First-principles data

Crystal & Symmetry & System & Method & Remark & Result & experiment \\
\hline
Hf2SnSiO8 & P-1 & 1 + 1 superlattice & PBE0@PBE & - & calculated band gap 5.32 eV & - \\
BaSrTi2O6 & P4/mmm & 2 + 2 superlattice & DFT-PBEsol & doubtful & hole mass (harmonic mean over directions) 1.178 m_e & - \\
ordered BaSn0.5Ge0.5O3 & P4/mmm, #123 & 2 + 2 superlattice & DFT-PBEsol & - & density 7.095 g/cm³; mean distance to the nearest neighbour 2.149 Å; lattice constant a 4.051 Å; lattice constant c 16.03 Å; mean distance from Sn to its 6 nearest neighbours 2.054 Å; mean distance from Ge to its 6 nearest neighbours 1.982 Å & - \\
TaLi2SbS6 & R3, #146 & 1 + 1 superlattice & PBE0@PBE & - & calculated band gap 1.12 eV & - \\
W2Al & Fmmm, #69 & - & vdW-DF-cx & - & density of states within about 0.4 eV of the Fermi level 0.508 states/eV per atom & - \\
SnGeSeS & Pm & 4 + 4 superlattice & rev-vdW-DF2 & - & mean distance from Ge to its 3 nearest neighbours 2.553 Å; mean distance from Sn to its 3 nearest neighbours 2.727 Å & - \\
Cu3NiIr4 & P2, #3 & - & DFT-PBE & - & mean distance from Ir to its 12 nearest neighbours 2.663 Å & - \\
ordered CsVI1.5Br1.5 & P-3m1, #164 & 2 + 2 superlattice & DFT-r2SCAN & not the ground state & electron effective mass 1.52 m_e & - \\
Mg2ZnAs2 & P-4m2 & - & DFT-PBE & - & density of states within about 0.4 eV of the Fermi level 0.142 states/eV per atom & - \\
PtSnSe2S2 & P2/m, #10 & 4 + 4 superlattice & rev-vdW-DF2 & - & mean distance from Se to its 3 nearest neighbours 2.616 Å; mean distance from S to its 3 nearest neighbours 2.520 Å & - \\
WSTe & - & sheet & HSE06@PBE & doubtful & electron affinity 2.73 eV & - \\
Nb2CN & P4/nmm, #129 & - & DFT-PBEsol & - & density of states within about 0.4 eV of the Fermi level 0.413 states/eV per atom & - \\
SnZrS3Te & P2, #3 & 2 + 2 superlattice & DFT-PBEsol & - & formation energy -0.61 eV/atom & - \\
AgLi & R-3m, #166 & 1 + 1 superlattice & DFT-PBE & - & volume 16.7 Å³/atom & AgLi (Pm-3m): volume = 15.90 Å³/atom (diffraction) \\
ordered AlAs0.5P0.5 & P3m1, #156 & 2 + 2 superlattice & DFT-PBEsol & - & calculated band gap 1.50 eV & - \\
ordered NbAs0.5P0.5 & Imm2, #44 & - & DFT-PBE & - & formation energy -0.85 eV/atom & - \\
ordered InAs0.25P0.25Sb0.5 & P222_1, #17 & 2 + 2 superlattice & PET-MAD-S 1.6 (machine-learned potential) & - & shear modulus (Hill average) 22.90 GPa; Young's modulus (Hill average) 59.70 GPa & - \\
alpha-BeCl2 & - & - & SevenNet-0+D3(BJ) (machine-learned potential) & - & bulk modulus 10 GPa & - \\
PbTaS2 & P6_3/mmc, #194 & - & DFT-PBEsol & doubtful & density of states within about 0.4 eV of the Fermi level 0.309 states/eV per atom & - \\
Ti2LiO3 & P-3m1, #164 & - & DFT-PBE & doubtful: the average over energy may be far from the value at the Fermi level itself, and can even change the other way & density of states within about 0.4 eV of the Fermi level 0.344 states/eV per atom & - \\
Sn2CuCoAg4 & Pm, #6 & 1 + 1 superlattice & DFT (LDA) & doubtful: it includes the strain energy of another functional's geometry & formation energy 0.09 eV/atom & - \\
Co4Ru & C2/m, #12 & - & DFT-PBEsol & - & mean distance from Ru to its 12 nearest neighbours 2.512 Å & - \\
GaIn2As2Sb & P3m1, #156 & - & DFT-PBE & doubtful: it includes the strain energy of another functional's geometry & formation energy -0.20 eV/atom & - \\
RuTiSr2O6 & P4/mmm, #123 & - & DFT (LDA) & doubtful: it includes the strain energy of another functional's geometry & formation energy -3.01 eV/atom & - \\